{"compound": "rhombohedral Y₈C₃Se₄O", "space_group": "R3̄m", "system": "neutral Seᵢ defect, 32 atoms per supercell", "method": "hybrid DFT (HSE06)", "DOS near E_F (about ±0.4 eV) [states/eV per atom]": 0.140}
{"compound": "Cd2Zn3S3Se2", "space_group": "Imm2", "method": "DFT-PBEsol", "unit-cell parameter a [angstrom]": 3.969, "b-axis length [angstrom]": 3.988, "lattice parameter c [angstrom]": 28.48}
{"compound": "orthorhombic WMo₂Ge₆", "space_group": "Fmmm", "method": "DFT (r2SCAN)", "mean atomic volume [Å³ per atom]": 15.1}
{"compound": "MgRuO4", "space_group": "I41/a", "method": "TASK", "DOS near E_F (about ±0.4 eV) [states/eV per atom]": 0.229, "spin polarisation near the Fermi level [%]": 63.31, "highest spin moment of any atom [μB]": 1.165}
{"compound": "hexagonal Mn₆BSi₂", "space_group": "P6̄2m", "method": "DFT (r2SCAN)", "formation energy per atom [eV/atom]": -0.32}
{"compound": "monoclinic Tl₂Hg₃Se₄", "space_group": "C2/c", "system": "In_Tl defect, site fraction 1/8", "method": "r2SCANh", "calculated max. energy gap near E_F [eV]": 1.814, "calculated HOMO-LUMO gap [eV]": 1.814, "measured": "undoped Tl2Hg3Se4 (C2/c): optical gap 1.57 eV (at an unstated temperature)"}
{"compound": "orthorhombic Au₆InSb", "space_group": "Pmm2", "method": "hybrid DFT (HSE06)", "remark": "doubtful: it includes the strain energy of another functional's geometry", "energy relative to the composition-weighted average of Au₃In and Au₃Sb in their Pmmn forms [meV per atom]": -5.382}
{"compound": "orthorhombic Mg₂Pb₃Se₃Te₂", "space_group": "Imm2", "method": "TASK", "calculated band gap [eV]": 1.74}
{"compound": "orthorhombic Cu₂GeSe₃", "space_group": "Cmc2₁", "method": "DFT (r2SCAN)", "formation energy per atom [eV/atom]": -0.29, "measured": "Cu2GeSe3 (Cc): formation enthalpy -0.3004 eV/atom (powder, 298 K, EMF with a solid Cu+ electrolyte)"}
{"compound": "tetragonal TiRuZn", "space_group": "I4mm", "method": "TM", "calculated max. energy gap near E_F [eV]": 0.296, "calculated HOMO-LUMO gap [eV]": 0.296}
{"compound": "orthorhombic Ba₃SnCl₂", "space_group": "Immm", "system": "(001) surface, t_film = 13.7 Å", "method": "DFT (LDA)", "ionization potential [eV]": 1.04}
{"compound": "trigonal ordered InP₀.₅Sb₀.₅", "space_group": "P3̄m1", "method": "PBEsol+D3(BJ)", "DOS near E_F (about ±0.4 eV) [states/eV per atom]": 0.440}